Simulation summary

[vdW-DF-C09] CaCu5-type Co5La: average DOS within approximately ±0.2 eV of the Fermi level = 1.638 states/eV per atom, DOS spin polarization near EF = -73.13 %, largest local magnetic moment (spin contribution) = 1.366 μ_B [experiment: ordered moment = 1.76 μB (for Co, 293 K, time-of-flight neutron powder diffraction)]
[PET-OMat-S (machine-learned potential)] ordered AlAs0.25Sb0.5P0.25 (No. 6): ΔHf = -0.29 eV per atom
[MACE-MPA-0 (machine-learned potential)] SnNbSr2O6 (No. 123): lowest q = 0 optical phonon frequency ν_opt (minus sign if imaginary) = -140.7 cm^-1
[GGA-PBE] VTi3O8 (No. 8), -0.5% biaxial strain in the (001) plane: a-axis lattice constant = 12.22 Å, b-axis lattice constant = 3.743 Å, c = 6.616 Å, density = 3.700 g/cc, average nearest-neighbor distance = 1.843 Å, distance from vanadium to the closest atom in its first coordination shell = 1.666 Å
[r²SCAN] CdAs2 (I4122), +3% biaxial strain in the (001) plane: calculated band-gap energy = 0.41 eV [experiment: unstrained CdAs2 (I4122): band gap = 0.99 eV (300 K, optical absorption)]
[revPBE] Al2NP (No. 160), -1.5% biaxial strain in the (0001) plane (remark: without LO-TO splitting): highest Γ-point phonon frequency = 622 cm^-1
[PET-OMat-S (machine-learned potential)] ThSb (Pm-3m): volume per atom = 28.8 Å³ per atom [experiment: ThSb (Fm-3m): volume = 31.52 Å³/atom (diffraction)]
[GGA-PBEsol] WMnSb2 (No. 164) (remark: doubtful: it relaxed to a cell whose proportions differ from the given one's by over 8%): magnetic moment per atom = 0.00 μB per atom
[HSE06@PBE] ordered Sn0.5Si0.25Ge0.25O2 (No. 47): calculated band-gap energy = 2.98 eV
[PBE+U] Ti2CrMnO6 (P1): magnetic moment per atom = 0.10 μB per atom
[HSE06@PBE] WO3 (Cmcm), +2.4% biaxial strain in the (010) plane: calculated smallest valence-to-conduction band gap at the same k-point = 2.828 eV [experiment: unstrained WO3 (P21/c): smallest direct gap = 3.5 eV (direct optical gap, photoelectrochemical)]
[HSEsol] Zn2AsBr (No. 160): calculated smallest valence-to-conduction band gap at the same k-point = 0.260 eV
[PBE+D3(BJ)] ordered In0.25Ga0.75Te (No. 156), -1.6% biaxial strain in the (0001) plane: a-axis lattice constant = 4.067 Å, c = 16.97 Å, density = 5.701 g/cc, average nearest-neighbor distance = 2.617 Å, distance from indium to the closest atom in its first coordination shell = 2.604 Å, longest In bond length in the first coordination shell = 2.800 Å
[r²SCAN] Ta2NbWC4 (P-6m2), -3% biaxial strain in the (0001) plane, other dimensions held: average nearest-neighbor distance = 2.194 Å, distance from carbon to the closest atom in its first coordination shell = 2.172 Å, longest C bond length in the first coordination shell = 2.253 Å
[PBE+rVV10L] Co4MoHf (No. 216), on the lattice of TiMoCo4: average DOS within approximately ±0.2 eV of the Fermi level = 1.498 states/eV per atom
[r²SCAN] ordered In0.5Al0.5Sb0.25P0.25As0.5 (No. 1): volume per atom = 26.3 Å³ per atom
[GGA-PBEsol] MgZn2S2Se (Imm2): lowest q = 0 optical phonon frequency ν_opt (minus sign if imaginary) = 72.92 cm^-1, mean clamped-ion dielectric constant = 5.662, polarization-averaged long-wavelength refractive index = 2.380
[GGA-PBEsol] Mo: volume per atom = 15.3 Å³ per atom [experiment: volume = 15.59 Å³/atom (diffraction)]
[LDA (VWN)] Na2KCl3 (No. 71): calculated band-gap energy = 4.66 eV
[r²SCAN] SnPb4Se5 (I-4m2): average DOS within approximately ±0.2 eV of the Fermi level = 0.194 states/eV per atom
[GGA-PBEsol] ordered AlP0.5As0.5 (No. 216): electron band mass = 0.31 m_0
[LAK] SnC7 (P-43m), on the lattice of GeC7: electron band mass = 0.43 m_0
[CHGNet 0.3.0 (machine-learned potential)] CuAl (No. 166), +0.5% biaxial strain in the (10-10) plane: strain energy = 0.346 meV per atom, mean biaxial stress (tension positive) = 0.743 GPa
[GGA-PBEsol] Mo5B6 (No. 65), +3% biaxial strain in the (001) plane: longest Mo bond length in the first coordination shell = 2.599 Å, εzz (z normal to the (001) plane) = -2.046 %